Simulation summary

When CrB-type YSi is calculated with vdW-DF3-opt2, the volume is 21.4 Å3/atom. When AlIn3As3Sb (Pmm2, orthorhombic) is calculated with AM05, the volume is 28.4 Å3/atom. When Sn2Cu2PdAg3 (Amm2, orthorhombic) is calculated with DFT (PBEsol), the volume is 16.4 Å3/atom. We ran HSE06 hybrid DFT on TiSiO4 (I-4, tetragonal) and found that its volume is 20.3 Å3/atom. We ran PET-OMat-S (machine-learned potential) on LiAgNaSb (P6_3mc, hexagonal) ((0001) plane strained biaxially by -1%) and found that its volume is 22.1 Å3/atom. We ran DFT-LDA on AlInTe2 (Cc, monoclinic) and found that its volume is 28.6 Å3/atom. We ran DFT-LDA on linzhiite (FeSi2) ((001) plane strained biaxially by -1.6%) and found that its volume is 11.7 Å3/atom. When unstrained FeSi2 (P4/mmm) is measured, the volume is 12.47 Å³/atom (diffraction). When Pd3Pt6ScY2 (C2/m, monoclinic) ((010) plane strained biaxially by +0.75%) is calculated with HSE06 hybrid DFT, the volume is 16.8 Å3/atom. We ran DFT-LDA on NiMoGe2 (P4mm, tetragonal) and found that its volume is 14.5 Å3/atom. When Mg2CaNAs (P4/mmm, tetragonal) is calculated with MS2, the volume is 17.0 Å3/atom. We ran DFT (PBEsol) on InBi (F-43m) and found that its volume is 38.0 Å3/atom. Experiment gives InBi (P4/nmm) a volume of 29.88 Å³/atom (diffraction). When FeTa3 (P4/mmm, tetragonal) is calculated with HSE06 hybrid DFT, the volume is 16.7 Å3/atom. We ran r2SCAN meta-GGA on B2NP (P3m1, trigonal) ((10-10) plane strained biaxially by +1%) and found that its volume is 8.9 Å3/atom. When Cs2ThAu2Te4 (C2/m) is calculated with DFT (PBEsol) (remark: doubtful), the volume is 36.9 Å3/atom. We ran SevenNet-0 (machine-learned potential) on Mg2BaP2 (P-3m1, trigonal) and found that its volume is 25.7 Å3/atom. When TiNiGe (Pnma) (+1% uniaxial strain along [010]) is calculated with DFT (PBEsol), the volume is 13.5 Å3/atom.